Calculated properties

MACE-MPA-0 (machine-learned potential) predicts that ZrTa2Ru6In3 (space group Cmmm) has an atomic volume of 16.7 Å^3/atom.
r²SCAN predicts that LaPt4Ag (space group P-6m2) has an atomic volume of 19.0 Å^3/atom.
GGA-PBEsol predicts that chalcopyrite CuGaTe2 (space group I-42d) (+3% uniaxial strain along [100]) has an atomic volume of 27.0 Å^3/atom.
TM predicts that RaPH (space group R3m) has an atomic volume of 26.2 Å^3/atom.
r²SCAN-L predicts that TaRh2Al3 (space group P4/mmm) has an atomic volume of 14.4 Å^3/atom.
MACE-MPA-0 (machine-learned potential) gives Sc2PdAl3 (space group R-3m) an atomic volume of 17.7 Å^3/atom.
In experiments on SrIn2P2 (P63/mmc), the volume is 25.86 Å³/atom (90 K, diffraction). r²SCAN predicts that SrIn2P2 (space group R-3m) has an atomic volume of 26.5 Å^3/atom.
PET-OMat-S (machine-learned potential) predicts that Pb2Ge2STe3 (space group R3m) (+1.2% biaxial strain in the (0001) plane) has an atomic volume of 30.3 Å^3/atom.
PET-MAD-S 1.6 (machine-learned potential) predicts that CuAg7P4 (space group P-43m) has an atomic volume of 18.0 Å^3/atom.
optB86b-vdW predicts that B2PAs (space group P-4m2) (-0.75% biaxial strain in the (100) plane) has an atomic volume of 12.6 Å^3/atom.
PET-OMAD-S (machine-learned potential) gives Zr2Pt2GaSb (space group I-42d) an atomic volume of 20.3 Å^3/atom.
HSE gives La2Rh2Ag (space group P2/m) (+1.2% biaxial strain in the (001) plane) an atomic volume of 24.1 Å^3/atom.
DFT-LDA predicts that Ta4N3 (space group I4/mmm) (+2.4% uniaxial strain along [001]) has an atomic volume of 11.5 Å^3/atom.
OFR2 predicts that SrCaZnGa (space group F-43m) has an atomic volume of 25.8 Å^3/atom.
r²SCAN predicts that Sr3ZnO4 (space group I-42m) has an atomic volume of 16.6 Å^3/atom.
r²SCAN gives RaAuSeF (space group P4/nmm) an atomic volume of 23.5 Å^3/atom.
r²SCAN gives HgBiOSe (space group C2) an atomic volume of 22.6 Å^3/atom.
HSE gives MgGeSe2 (space group P-3m1) an atomic volume of 21.8 Å^3/atom.
GGA-PBEsol predicts that Zr2PdZn3In2 (space group P-4m2) has an atomic volume of 17.5 Å^3/atom.
Experiment gives SiS2 (I-42d) a volume of 21.34 Å³/atom (diffraction). BEEF-vdW gives CdI2-type silicon(IV) sulfide (space group P-3m1) an atomic volume of 19.6 Å^3/atom.
r²SCAN predicts that In3AlP4 (space group I-42m) (-2.4% biaxial strain in the (100) plane) has an atomic volume of 23.7 Å^3/atom.
GGA-PBEsol gives LiCo2IO6 (space group R3) an atomic volume of 9.7 Å^3/atom.
r²SCAN predicts that Ga2SeTe2 (space group Imm2) has an atomic volume of 30.3 Å^3/atom.
r²SCAN+rVV10+SOC predicts that Cd2Hg4STe5 (space group P3m1) has an atomic volume of 32.8 Å^3/atom.